Computed values

- monoclinic La2MgCoO6 [P21/c]: r2SCAN+U density 6.61 g/cm³, energy above competing phases -25 meV/atom
- hexagonal LuPdTl [P-62m]: DFT (PBE) volume 22 Å³/atom
- tetragonal La2SnSb4 [P-4m2]: r2SCAN+rVV10 density 6.62 g/cm³, energy above competing phases 65 meV/atom, cohesive energy 4.13 eV/atom, states at Fermi level 0.31 per eV per atom
- β-Ti6Sn5, double counting: fixed, kelvin: 600: PBEsol+DMFT at 600 K with a fixed double counting magnetic ions' share of the states at the poorer edge of the gap by DMFT, taken as 0 if there is no gap or a wide band sets it 0.0 %
- monoclinic Na3BaNbO5 [C2/m]: r2SCAN+rVV10 bulk modulus 72 GPa
- orthorhombic RbK5S3 [Imm2]: DFT (r2SCAN) density 2.00 g/cm³, energy above competing phases 7 meV/atom, cohesive energy 2.79 eV/atom
- ScRe3OsSi2 [Amm2]: PBEsol, Reuss's bound at 300 K Reuss bulk modulus at 300 K by PBEsol 256.4 GPa
- orthorhombic Fe5B2 [Cmmm]: DFT (r2SCAN) formation energy -0.2 eV/atom
- monoclinic AgPdZr2F11 [C2/m]: DFT (r2SCAN) formation energy -3.1 eV/atom
- tetragonal Tl2CdF4 [I4/mmm]: hybrid DFT (HSE06) theoretical least direct gap 4.33 eV
- hexagonal LaHBr2 [P63/mmc]: r2SCAN+rVV10 density 4.88 g/cm³, energy above competing phases -42 meV/atom, cohesive energy 4.22 eV/atom
- tetragonal SrMnCl4 [I41/a]: r2SCAN+U+rVV10 net magnetic moment 0.0 μB/atom
- cubic strontium lutetium oxide [Fd-3m]: hybrid DFT (HSE06) theoretical band gap 4.9 eV
- 1T'''-MoS2 [P31m]: r2SCAN+rVV10 density 4.82 g/cm³, energy above competing phases 191 meV/atom, cohesive energy 4.85 eV/atom; vs observed: MoS2 (P63/mmc): density = 4.9 g/cm³ (given as specific gravity), cohesive energy = 5.13 eV per atom (heats of formation)
- monoclinic NbBr2Cl2 [Cm]: r2SCAN+D4 volume 28 Å³/atom
- tetragonal PrAuBi2 [P4/nmm]: the Hubbard-I limit (on PBEsol, with multiplets scaled to measurement) f ion's valence in the Hubbard-I limit 3, energy to bring an electron from the filled bands into the f shell, in the Hubbard-I limit 2.2 eV
- tetragonal PtSnO4 [I41md]: DFT (r2SCAN) density 9.10 g/cm³, energy above competing phases 18 meV/atom, cohesive energy 4.61 eV/atom
- Mn4Al11 [P-1]: DFT (PBE) volume 14 Å³/atom; vs observed: volume = 14.45 Å³/atom (diffraction)
- rammelsbergite (nickel diarsenide): DFT (r2SCAN) volume 16 Å³/atom; vs observed: volume = 16.29 Å³/atom (diffraction)
- cementite-type Pd3Si: DFT (PBE) volume 15 Å³/atom
- tetragonal NiCoAlO4 [P4122]: r2SCAN+U volume 9 Å³/atom
- Y3Ge3Si2 [P-62m]: DFT (r2SCAN) density 5.38 g/cm³, energy above competing phases 6 meV/atom, cohesive energy 4.91 eV/atom, states at Fermi level 0.48 per eV per atom
- tetragonal CoMn2O6 [P42/mnm]: r2SCAN+U theoretical least direct gap 0.49 eV
- monoclinic Cu2TiO3 [Cm]: hybrid DFT (HSE06) formation energy -1.8 eV/atom
- tetragonal CsMo2I2Br5 [I41/amd]: r2SCAN+U+rVV10 net magnetic moment 0.0 μB/atom
- tetragonal Li3Ru2ZnP3 [P4/nmm]: DFT (r2SCAN) formation energy -0.7 eV/atom
- Na2O2 [Immm]: r2SCAN+rVV10 net magnetic moment 0.0 μB/atom
- cubic double perovskite Ba2LuOsO6: DFT (PBE) volume 15 Å³/atom
- orthorhombic KLaTc2O6 [Pmma]: DFT (r2SCAN) formation energy -2.3 eV/atom
- monoclinic SrCa2MoO6 [P21/c]: DFT (r2SCAN) net magnetic moment 0.0 μB/atom
- orthorhombic barium manganese tetrafluoride [Cmc21]: r2SCAN+U density 4.66 g/cm³, energy above competing phases -5 meV/atom; vs observed: density = 4.59 g/cm³
- Cs2HfZr3O9 [R3m]: DFT (r2SCAN) volume 16 Å³/atom